Calculated properties

With vdW-DF2, we obtain for MnFe5Pt2 in Pmmm (remark: doubtful: it relaxed to a cell whose proportions differ from the given one's by over 8%) an average volume per atom of 14.3 Å3/atom.
Calculations on ordered NbS0.5Se1.5 in P3m1 with rev-vdW-DF2 yield an average volume per atom of 21.4 Å3/atom.
Calculations on Sn5C4O in Immm (+1.5% biaxial strain in the (001) plane) with DFT (r2SCAN) yield an average volume per atom of 14.2 Å3/atom.
With hybrid DFT (HSE06), we obtain for CdZn7Te8 in P3m1 an average volume per atom of 29.8 Å3/atom.
With vdW-DF2, we obtain for α-CO in P213 (at 1 GPa) an average volume per atom of 18.2 Å3/atom.
Calculations on Ca2Ni3As in R-3m with DFT (PBEsol) yield an average volume per atom of 15.5 Å3/atom.
With SOGGA, we obtain for Ti2Ru2CoCuAl2 in I-4 an average volume per atom of 13.1 Å3/atom.
Calculations on D03 triiron silicide (-1.5% uniaxial strain along [111]) with hybrid DFT (HSE06) (remark: doubtful) yield an average volume per atom of 12.0 Å3/atom. As measured, unstrained Fe3Si (Fm-3m) has a volume of 11.34 Å³/atom (diffraction).
With DFT (PBEsol), we obtain for WO3 in R-3c an average volume per atom of 13.8 Å3/atom. Experimentally, WO3 (P21/c) has a volume of 13.22 Å³/atom (diffraction).
Calculations on In2GaAlN4 in Amm2 (+0.5% uniaxial strain along [100]) with DFT (r2SCAN) yield an average volume per atom of 13.1 Å3/atom.
With DFT (PBEsol), we obtain for LaZnHfAs3 in P2_1/m (+2.4% uniaxial strain along [001]) an average volume per atom of 22.1 Å3/atom.
Calculations on CrCu2 in I4/mmm with DFT (PBEsol) (remark: not the ground state; doubtful) yield an average volume per atom of 11.2 Å3/atom.
Calculations on La2BiTe in Cmme (-0.75% biaxial strain in the (001) plane) with hybrid DFT (HSE06) yield an average volume per atom of 34.8 Å3/atom.
Calculations on Ru5RhPt2 in P3m1 with DFT (PBEsol) yield an average volume per atom of 13.8 Å3/atom.
Calculations on AgNCO in Pm with rev-vdW-DF2 yield an average volume per atom of 13.7 Å3/atom.
With DFT-LDA, we obtain for PS2 in P-3m1 an average volume per atom of 17.1 Å3/atom.
With DFT (r2SCAN), we obtain for Na6H4ClF in C2/m an average volume per atom of 15.1 Å3/atom.
Calculations on Cu2MoSe4 in I-42m with r2SCAN+rVV10 yield an average volume per atom of 23.3 Å3/atom.
With r2SCAN+D3(BJ), we obtain for HfSnS2Te2 in P-3m1 an average volume per atom of 26.3 Å3/atom.
Calculations on TiNiB in P-3m1 with GAM yield an average volume per atom of 11.1 Å3/atom.
Calculations on C4H12Sb10S8 in P-1 (at 2 GPa) with r2SCAN+D3(BJ) yield an average volume per atom of 18.2 Å3/atom.
Calculations on C6H15Cl3CuN2O in Pna2_1 (at 0.5 GPa) with CHGNet 0.3.0+D3(BJ) (machine-learned potential) yield an average volume per atom of 8.9 Å3/atom. In experiments on C6H15Cl3CuN2O (Pna21) at ambient pressure, the volume is 9.76 Å³/atom (93 K, diffraction).
Calculations on Pd3CoPtNi5 in Pm with PET-OMat-S (machine-learned potential) yield an average volume per atom of 12.8 Å3/atom.
With DFT-LDA, we obtain for Pt3SSe2Te3 in P3m1 an average volume per atom of 21.4 Å3/atom.
Calculations on Zr4N4AtI3 in Fmm2 with rev-vdW-DF2 yield an average volume per atom of 24.6 Å3/atom.
Calculations on C6H18SSi2 in C2/c (at 2 GPa) with PET-MAD-S 1.6+D3(BJ) (machine-learned potential) yield an average volume per atom of 8.4 Å3/atom. In the lab, C6H18SSi2 (C2/c) at ambient pressure shows a volume of 10.43 Å³/atom (100 K, diffraction).
Calculations on Cs2KHS2O8 in C2/m with DFT (PBEsol) yield an average volume per atom of 16.9 Å3/atom.
With BEEF-vdW, we obtain for FeMoSe4 in P2/c an average volume per atom of 19.1 Å3/atom.
With PET-OMAD-S+D3(BJ) (machine-learned potential), we obtain for P2-sodium cobalt oxide in P6_3/mmc an average volume per atom of 9.1 Å3/atom.
With DFT (r2SCAN), we obtain for alpha-ditantalum carbide in P-3m1 (-1.5% biaxial strain in the (11-20) plane) an average volume per atom of 13.6 Å3/atom. In the lab, unstrained Ta2C (P-3m1) shows a volume of 13.77 Å³/atom (293 K, diffraction).
Calculations on LiTaO2 in P6_3/mmc with DFT (PBEsol) yield an average volume per atom of 9.4 Å3/atom.
Calculations on gallium bismide in P2/m with mBEEF yield an average volume per atom of 25.3 Å3/atom.